Simulation summary

| compound | symmetry | system | theory | remark | result | experiment |
|---|---|---|---|---|---|---|
| Pt$_{3}$Fe | P4/mmm | external pressure of 3 GPa | SevenNet-0 (machine-learned potential) | - | volume per atom 14.5 A^3/atom | Pt3Fe (Pm-3m) at ambient pressure: volume = 14.42 Å³/atom (diffraction) |
| TiAl | P-6m2 | -0.8% biaxial strain in the (11-20) plane | DFT (PBEsol) | without LO-TO splitting | highest phonon wavenumber at q = 0 (without LO–TO splitting) 351 cm^-1 | - |
| Al$_{2}$FeF$_{9}$ | P$\bar{3}$m1 | (0001) biaxial strain, ε = +2% | DFT (PBE) | - | strain component in the direction normal to (0001) -2.101 % | - |
| ordered Ge$_{0.875}$Si$_{0.125}$ | Cmm2 | - | HSE03 | - | calculated bandgap energy 0.43 eV | - |
| ordered InP$_{0.25}$As$_{0.5}$Sb$_{0.25}$ | Amm2 | - | DFT (PBE) | doubtful | Debye characteristic temperature from elastic data 228.1 K | - |
| RhRu$_{2}$ | C2/c | - | r2SCAN meta-GGA | - | D(E) averaged from about 0.2 eV below to about 0.2 eV above E$_{F}$ 0.855 states/eV per atom | - |
| Al$_{3}$Zr | I4/mmm | in the unit cell of TiAl$_{3}$ | DFT (PBE) | - | calculated bandgap energy 0.00 eV | unstrained Al3Zr (tetragonal, I4/mmm): band gap = 0 eV (a metal, no gap) |
| Sc$_{3}$InO$_{6}$ | Cm | (010) biaxial strain, ε = +2.4% | DFT (PBEsol) | - | harmonic mean of the directional hole effective masses 2.857 m_e; elastic strain energy 12.66 meV per atom; average of the two in-plane principal stresses (tension taken as positive) 6.753 GPa | - |
| ordered Mg$_{0.6}$Zn$_{0.4}$O | R$\bar{3}$m | (0001)-plane biaxial strain: -4.5%, cell clamped out of plane | DFT-LDA | - | harmonic mean of the directional hole effective masses 1.122 m_e | - |
| Zn$_{7}$Nb$_{6}$ | R$\bar{3}$m | (0001)-plane biaxial strain: -4.5%, cell clamped out of plane | DFT-LDA | doubtful | elastic strain energy 90.79 meV per atom | - |
| altaite (PbTe) | - | (001) biaxial strain, ε = -2% | DFT (PBEsol) | - | elastic strain energy 11.81 meV per atom; average of the two in-plane principal stresses (tension taken as positive) -2.985 GPa | - |
| ZrTi3O8 | C222 | +1% uniaxial strain along [010] | MACE-MPA-0 (machine-learned potential) | - | volume per atom 12.6 A^3/atom | - |
| Ru$_{3}$VZr$_{2}$Si$_{3}$ | Amm2 | - | SCAN | - | D(E) averaged from about 0.2 eV below to about 0.2 eV above E$_{F}$ 0.460 states/eV per atom; spin polarization around the Fermi energy 22.69 %; largest atomic spin magnetic moment 1.494 Bohr magnetons | - |
| W$_{2}$Nb | I4/mmm | (001)-plane biaxial strain: +1.6%, cell clamped out of plane | DFT (PBE) | - | average nearest-neighbor distance ⟨d$_{NN}$⟩ 2.799 Å; min. W–1NN distance 2.780 Å; maximum first-shell W–neighbour separation r$_{max}$ 2.839 Å | - |
| HfW$_{2}$TaSe$_{8}$ | P$\bar{6}$m2 | - | rSCAN | doubtful: it includes the strain energy of another functional's geometry | ΔE$_{f}$ -0.81 eV per atom | - |
| TiN | - | - | DFT (PBEsol) | without LO-TO splitting | highest phonon wavenumber at q = 0 (without LO–TO splitting) 536 cm^-1 | - |
| Al$_{2}$GaN$_{2}$As | P3m1 | - | PET-OMat-S (machine-learned potential) | - | ΔE$_{f}$ -0.63 eV per atom | - |
| Pt$_{6}$MoNb | P$\bar{6}$m2 | - | rev-vdW-DF2 | - | calculated bandgap energy 0.00 eV | - |
| Be$_{4}$CdSe$_{5}$ | I$\bar{4}$m2 | - | DFT (PBEsol) | - | electron effective mass 0.34 m_e | - |
| ordered CdS$_{0.5}$Se$_{0.5}$ | P4/mmm | - | DFT (PBEsol) | - | mass per unit volume 6.599 g/cm^3; average nearest-neighbor distance ⟨d$_{NN}$⟩ 2.763 Å; a-axis length 3.908 Å; lattice constant c 5.533 Å; ⟨d$_{NN}$⟩ (Cd site, 6-fold coordination) 2.765 Å | - |
| Co$_{5}$Fe$_{3}$B$_{4}$ | Amm2 | under uniaxial strain of +3% in the [010] direction, other dimensions fixed | PET-OMat-S (machine-learned potential) | - | elastic strain energy 8.005 meV per atom; uniaxial stress (+ tensile, − compressive) 8.817 GPa | - |
| Sn$_{3}$SSe$_{2}$ | P$\bar{3}$m1 | in the unit cell of Pb$_{3}$SSe$_{2}$ | DFT (PBEsol) | - | average nearest-neighbor distance ⟨d$_{NN}$⟩ 3.004 Å; ⟨d$_{NN}$⟩ (Sn site, 6-fold coordination) 3.017 Å | - |
| CdGaS2Cl | P2/m | - | revPBE | doubtful: it includes the strain energy of another functional's geometry | ΔE$_{f}$ -0.49 eV per atom | - |
| corundum-type In$_{2}$O$_{3}$ | - | (0001) biaxial strain, ε = +2% | PBEsol+D3(BJ) | without LO-TO splitting | highest phonon wavenumber at q = 0 (without LO–TO splitting) 579 cm^-1 | unstrained In2O3 (R-3c): highest zone-centre phonon = 590.3 cm⁻¹ (powder, room-temperature Raman scattering) |